{"formula": "perovskite KNiF3", "sg": "Pm-3m, #221", "xc": "revPBE", "elastic constant C33 [GPa]": 116, "elastic constant C44 [GPa]": 32.5, "elastic constant C66 [GPa]": 32.5}
{"formula": "MnP-type CoP", "xc": "vdW-DF3-opt2", "elastic constant C33 [GPa]": 328, "elastic constant C44 [GPa]": 117, "elastic constant C66 [GPa]": 121}
{"formula": "BaB6", "sg": "Pm-3m, #221", "xc": "LAK", "elastic constant C33 [GPa]": 392, "elastic constant C44 [GPa]": 114, "elastic constant C66 [GPa]": 114}
{"formula": "perovskite YTiO3", "sg": "Pnma", "xc": "r2SCANh", "elastic constant C33 [GPa]": 298, "elastic constant C44 [GPa]": 74.0, "elastic constant C66 [GPa]": 98.4}
{"formula": "pyrite-type PtSb2", "sg": "Pa-3", "xc": "PBE0", "elastic constant C33 [GPa]": 271, "elastic constant C44 [GPa]": 67.2, "elastic constant C66 [GPa]": 67.2, "experimental value": "C44 = 59 GPa (pyrite, single crystal, 298 K, ultrasonic pulse-echo)"}
{"formula": "BaMn2P2", "sg": "I4/mmm, #139", "xc": "vdW-DF3-opt2", "elastic constant C33 [GPa]": 122, "elastic constant C44 [GPa]": 55.2, "elastic constant C66 [GPa]": 83.4}
{"formula": "wurtzite ZnS", "sg": "P63mc", "xc": "BLYP", "elastic constant C33 [GPa]": 123, "elastic constant C44 [GPa]": 27.5, "elastic constant C66 [GPa]": 31.7, "experimental value": "C33 = 140 GPa (single crystal, ultrasonic), C44 = 28.6 GPa, C66 = 32.4 GPa"}
{"formula": "sinoite (Si2ON2)", "xc": "optB86b-vdW", "elastic constant C33 [GPa]": 310, "elastic constant C44 [GPa]": 133, "elastic constant C66 [GPa]": 71.2}
{"formula": "skutterudite IrAs3", "xc": "B3LYP", "elastic constant C33 [GPa]": 261, "elastic constant C44 [GPa]": 89.0, "elastic constant C66 [GPa]": 89.0}
{"formula": "RhSb3", "sg": "Im-3", "xc": "BEEF-vdW", "elastic constant C33 [GPa]": 157, "elastic constant C44 [GPa]": 42.8, "elastic constant C66 [GPa]": 42.8}
{"formula": "NiSO4·H2O", "sg": "C2/c, #15", "xc": "r2SCAN+D3", "elastic constant C33 [GPa]": 105, "elastic constant C44 [GPa]": 37.8, "elastic constant C66 [GPa]": 19.3}
{"formula": "titanite-type CaSi2O5", "xc": "rev-vdW-DF2", "elastic constant C33 [GPa]": 354, "elastic constant C44 [GPa]": 22.5, "elastic constant C66 [GPa]": 88.3}
{"formula": "calcite (CaCO3)", "xc": "r2SCAN+D3", "elastic constant C33 [GPa]": 90.9, "elastic constant C44 [GPa]": 36.9, "elastic constant C66 [GPa]": 47.5, "experimental value": "C33 = 79.6 GPa (calcite, single crystal), C44 = 33.5 GPa (calcite), C66 = 43.7 GPa (calcite, single crystal)"}
{"formula": "zincblende InSb", "xc": "HSE06+D3", "elastic constant C33 [GPa]": 71.8, "elastic constant C44 [GPa]": 33.6, "elastic constant C66 [GPa]": 33.6, "experimental value": "C44 = 30.2 GPa (ZnS type, single crystal, adiabatic)"}
{"formula": "rocksalt MgO", "xc": "vdW-DF-cx", "elastic constant C33 [GPa]": 287, "elastic constant C44 [GPa]": 145, "elastic constant C66 [GPa]": 145, "experimental value": "C44 = 155.8 GPa (cubic, single crystal, 298 K)"}
{"formula": "BeAl2O4", "sg": "Pnma", "xc": "revPBE+D3", "elastic constant C33 [GPa]": 503, "elastic constant C44 [GPa]": 142, "elastic constant C66 [GPa]": 143}
{"formula": "ε-CoSi", "xc": "r2SCAN+rVV10", "elastic constant C33 [GPa]": 428, "elastic constant C44 [GPa]": 137, "elastic constant C66 [GPa]": 137, "experimental value": "C44 = 115.9 GPa (single crystal, 300 K)"}
{"formula": "Ta2AlC MAX phase", "sg": "P63/mmc", "xc": "BLYP", "elastic constant C33 [GPa]": 296, "elastic constant C44 [GPa]": 134, "elastic constant C66 [GPa]": 100}
{"formula": "tetragonal CsPb2Br5", "xc": "r2SCANh", "elastic constant C33 [GPa]": 15.2, "elastic constant C44 [GPa]": 8.6, "elastic constant C66 [GPa]": 15.6}
{"formula": "CeRhAs", "sg": "Pnma", "xc": "OFR2", "elastic constant C33 [GPa]": 224, "elastic constant C44 [GPa]": 30.4, "elastic constant C66 [GPa]": 39.7}
{"formula": "dreyerite (BiVO4)", "xc": "r2SCAN+rVV10", "elastic constant C33 [GPa]": 293, "elastic constant C44 [GPa]": 38.0, "elastic constant C66 [GPa]": 8.1}
{"formula": "cubic RbBH4", "sg": "F-43m, #216", "xc": "r2SCAN+D4", "elastic constant C33 [GPa]": 37.3, "elastic constant C44 [GPa]": 5.9, "elastic constant C66 [GPa]": 5.9}
{"formula": "AlO(OH)", "sg": "Pmn2_1, #31", "xc": "r2SCAN+D3", "elastic constant C33 [GPa]": 377, "elastic constant C44 [GPa]": 180, "elastic constant C66 [GPa]": 136}
{"formula": "orthorhombic CsPbBr3", "sg": "Pnma", "xc": "rev-vdW-DF2", "remark": "it relaxed far from the starting structure", "elastic constant C33 [GPa]": 16.7, "elastic constant C44 [GPa]": 5.8, "elastic constant C66 [GPa]": 7.3}
{"formula": "rock-salt AgBr", "sg": "Fm-3m", "xc": "DFT-LDA", "elastic constant C33 [GPa]": 96.3, "elastic constant C44 [GPa]": 7.4, "elastic constant C66 [GPa]": 7.4, "experimental value": "C44 = 7.28 GPa (rock salt, single crystal)"}
{"formula": "Pd", "sg": "Fm-3m", "xc": "DFT (PBEsol)", "elastic constant C33 [GPa]": 247, "elastic constant C44 [GPa]": 73.3, "elastic constant C66 [GPa]": 73.3, "experimental value": "C44 = 71.37 GPa (single crystal, 293 K, ultrasonic)"}
{"formula": "hcp Cd", "xc": "r2SCAN+D4", "elastic constant C33 [GPa]": 43.2, "elastic constant C44 [GPa]": 17.8, "elastic constant C66 [GPa]": 42.0, "experimental value": "C33 = 51.22 GPa (single crystal, 300 K), C44 = 18.5 GPa (hexagonal, single crystal, 293 K, isothermal), C66 = 37.5 GPa (hexagonal, single crystal, 298 K)"}
{"formula": "alpha-Ge", "xc": "BEEF-vdW", "elastic constant C33 [GPa]": 98.5, "elastic constant C44 [GPa]": 53.7, "elastic constant C66 [GPa]": 53.7, "experimental value": "C44 = 67.1 GPa (at room temperature, by ultrasonic waves, on a single crystal)"}
{"formula": "xenotime-type LuPO4", "xc": "r2SCANh", "elastic constant C33 [GPa]": 406, "elastic constant C44 [GPa]": 87.9, "elastic constant C66 [GPa]": 24.1, "experimental value": "C33 = 382 GPa (Brillouin scattering), C44 = 84.6 GPa (Brillouin scattering), C66 = 21.7 GPa (Brillouin scattering)"}
{"formula": "Ca2Fe2O5", "sg": "Pnma", "xc": "r2SCANh", "elastic constant C33 [GPa]": 235, "elastic constant C44 [GPa]": 71.5, "elastic constant C66 [GPa]": 67.9}
{"formula": "monoclinic As2Te3", "xc": "HSEsol", "elastic constant C33 [GPa]": 48.2, "elastic constant C44 [GPa]": 40.8, "elastic constant C66 [GPa]": 13.1}
{"formula": "TaV2 Laves phase", "sg": "Fd-3m, #227", "xc": "vdW-DF3-opt2", "elastic constant C33 [GPa]": 263, "elastic constant C44 [GPa]": 30.3, "elastic constant C66 [GPa]": 30.3}